Simulation summary

rhombohedral RbScC₂O₆ [R3̄, No. 148] by r²SCAN => formation energy -2.3 eV/atom
CsPaSe3 [Pm-3m] by r2SCAN+rVV10 => magnetic moment 0.0 μB/atom
B2SeS [R-3m] by r²SCAN => formation energy -0.3 eV/atom
rhombohedral Al₂ZrSc [R3m, No. 160] by r²SCAN => volume 19 Å³/atom
Ga3Al2As5 [Cm] by r²SCAN => magnetic moment 0.0 μB/atom
hexagonal CrB₂ [P6₃/mmc, No. 194] by PBE => shear modulus 223 GPa, Young's modulus 523 GPa [lab value: CrB2 (P6/mmm): shear modulus = 175 GPa (single crystal, 300 K, rectangular parallelepiped resonance), Young's modulus = 540 GPa]
monoclinic SnMn₂Se₄ [C2/m, No. 12] by r²SCAN => formation energy -0.6 eV/atom
tetragonal GaHf₅Sb₂ [I4/mcm, No. 140] by PBE => magnetic moment 0.0 μB/atom
Rb3CuO3 [P63/m] by r²SCAN => density 3.85 g/cm³, energy above competing phases 22 meV/atom, cohesive energy 3.22 eV/atom
NiSiP2 [P-1] by r²SCAN => magnetic moment 0.0 μB/atom
MnOs2O6 [C2/m] by r2SCAN+U (remark: the magnetic order is undecided) => magnetic moment 0.0 μB/atom
hexagonal NdO₃H₃ [P6₃/m, No. 176] by r2SCAN+rVV10 => formation energy -2.1 eV/atom [lab value: formation enthalpy = -1413 kJ/mol, or -2.092 eV/atom (hexagonal, 298 K)]
rhombohedral Zr₂GaZn₂N₅ [R3m, No. 160] by evGW0 => calculated band gap 3.2 eV
Li2PtH4 [P4/mmm] by PBEsol => volume 9 Å³/atom
B2 TlTm by PBE (remark: 4f levels left out) => calculated band gap 0.0 eV
monoclinic CrCs₂I₄ [P2₁/m, No. 11] by r2SCAN+rVV10 => formation energy -1.2 eV/atom
CrB-type YbSi by the free ion's multiplets => free f ion's effective moment at 300 K 4.5 μB
rhombohedral Tc₂NiMgO₆ [R32, No. 155], transition: Néel by r2SCAN linear response => mean-field Néel temperature by linear response 675 K, Curie-Weiss temperature by linear response -609 K, magnon bandwidth by linear response 171 meV, magnon speed by linear response 48.8 km/s
triclinic VNbF₆ [P1̄, No. 2] by r2SCAN+U fit to orders, mean field => mean-field Curie temperature by the fit to orders 71 K
monoclinic SnSrI₄ [C2/m, No. 12] by HSE06 => calculated least direct gap 2.96 eV
kagome Bi₅Ti₃Cs by PBEsol => magnetic moment 0.0 μB/atom
Sr2CoO3Br [P4/nmm] by PBE => volume 18 Å³/atom
monoclinic Sn₇Al₃ [C2/m, No. 12] by r²SCAN => volume 30 Å³/atom
triclinic Hf₅Sc₂O₁₃ [P1, No. 1], compare: mixture by LDA => volume in LDA 10.87 Å³ per atom, formation energy in LDA -3.860 eV per atom